Simulation summary

Q: What does HSE06 give for an atomically thin sheet of AlS?
A: The E_vac − E_VBM is 6.62 eV.

Q: What does LDA give for tetragonal MnCr₂O₄ (I4₁md)?
A: The highest spin magnetic moment among all atomic sites is 4.253 μB.

Task: estimate the PBEsol result for tetragonal HfZrN₂ (P4/mmm).
Answer: bulk modulus 281 GPa

Q: What does PBEsol give for the neutral gallium self-interstitial (Gaᵢ) in hexagonal InGa₃N₄ (P6₃mc) (48 atoms per supercell) (remark: doubtful)?
A: The total magnetic moment per cell is 0.481 μB and the highest spin magnetic moment among all atomic sites is 0.041 μB.

Task: estimate the r2SCAN+rVV10 result for a (0001)-oriented surface of hcp Ru (P6₃/mmc) (t_film = 17.2 Å).
Answer: surface energy 3.19 J/m²

Task: estimate the PBEsol result for a (001)-oriented surface of orthorhombic PtSn₄ (Ccce) (t_film = 9.6 Å).
Answer: surface energy 0.79 J/m²

Q: What does PBE give for iodine on the sulfur site (I_S) (next to 6 Pb) in tetragonal Pb₃SnS₄ (P4/mmm) (I doping level: 12.5%)?
A: The theoretical E_LUMO − E_HOMO is 0.000 eV.

Task: estimate the PBEsol result for a neutral vacancy on the chlorine sublattice (V_Cl) in a sheet of AlCl₃ (32 atoms per supercell).
Answer: E_vac − E_VBM 4.90 eV

Task: estimate the r2SCAN result for an atomically thin sheet of α-SnSe (4L).
Answer: E_vac − E_VBM 4.55 eV
Experiment gives SnSe (orthorhombic (GeS-type, Pnma)) an ionisation energy of 4.92 eV ((100) face, XPS secondary cut-off).

Q: What does PBE give for the (11-20) surface of PdAu (R-3m) (5.7 Å film) (remark: doubtful)?
A: The density of electronic states g(E) within roughly 0.2 eV on either side of the Fermi level is 1.034 states/eV per atom.

Q: What does PBEsol give for a (100)-oriented surface of θ-Al₂O₃ (C2/m) (t_film = 22.9 Å)?
A: The E_vac − E_VBM is 6.81 eV.

Q: What does MACE-MPA-0 (machine-learned potential) give for neutral oxygen at an interstitial site (Oᵢ) in trigonal K₂PtC₂ (P3̄m1) (30-atom simulation cell, with respect to the elemental phases)?
A: The ΔEf is -1.28 eV.

Task: estimate the PBEsol result for the neutral lanthanum self-interstitial (Laᵢ) in cubic LaB₆ (Pm3̄m) (28 atoms per supercell).
Answer: density of electronic states g(E) within roughly 0.4 eV on either side of the Fermi level 0.228 states/eV per atom

Task: estimate the r2SCAN result for a (001)-oriented surface of ullmannite-type PdSbS (P2₁3) (t_film = 6.3 Å).
Answer: theoretical electronic band gap 0.00 eV

Q: What does PBE give for the (100) surface of SnMgO2 (P4/nmm) (9.3 Å film)?
A: The E_vac − E_VBM is 4.92 eV.

Task: estimate the revTPSS result for rhombohedral AsP (R3m) (remark: doubtful: it includes the strain energy of another functional's geometry).
Answer: ΔHf 0.08 eV per atom

Q: What does WC give for a film with its surfaces parallel to the (110) planes of AuInSn₂ (about 7 Å thick, orientation given in the ordered crystal's axes, with copper in place of the outermost indium) (remark: doubtful)?
A: The density of electronic states g(E) within roughly 0.2 eV on either side of the Fermi level is 0.532 states/eV per atom.

Q: What does WC give for monoclinic ZnSnO₃ (C2/m)?
A: The theoretical electronic band gap is 1.54 eV.
Experiment gives ZnSnO3 (R-3) a band gap of 3.7 eV (powder, optical absorption).

Q: What does PBEsol give for the (100) surface of Cu3Se2 (P-421m) (12.5 Å film)?
A: The density of electronic states g(E) within roughly 0.2 eV on either side of the Fermi level is 0.680 states/eV per atom.

Task: estimate the r2SCAN+D3(BJ) result for neutral tin on the zirconium site (Sn_Zr) in trigonal ZrTaSnSe₆ (P3m1) (36 atoms per supercell).
Answer: average outward relaxation of the first-neighbor shell around the defect 0.026 Å and maximum change in position of a host atom 0.033 Å

Task: estimate the r2SCAN result for bismuth on the molybdenum site (Bi_Mo) in rhombohedral MoRe₃S₄Te₄ (R3m) (substituted fraction x = 1/4).
Answer: length of lattice vector a 7.142 Å, c 18.55 Å, mean distance between the dopant and its 3 nearest neighbours 2.777 Å and change in average atomic volume 3.998 %

Q: What does PBE+D3(BJ) give for an atomically thin sheet of trigonal HfSSe (P3m1) (1 monolayer)?
A: The theoretical electronic band gap is 0.73 eV.

Task: estimate the LDA result for a neutral vacancy on the germanium sublattice (V_Ge) (site 4 of 4) in rhombohedral SnSi₃Ge₄ (R3m) (32 atoms per supercell).
Answer: density of electronic states g(E) within roughly 0.4 eV on either side of the Fermi level 0.186 states/eV per atom

Q: What does r2SCAN+D3(BJ)-ATM give for the (010) surface of Nb2AsP (Imm2) (5.1 Å film)?
A: The workfunction is 4.45 eV.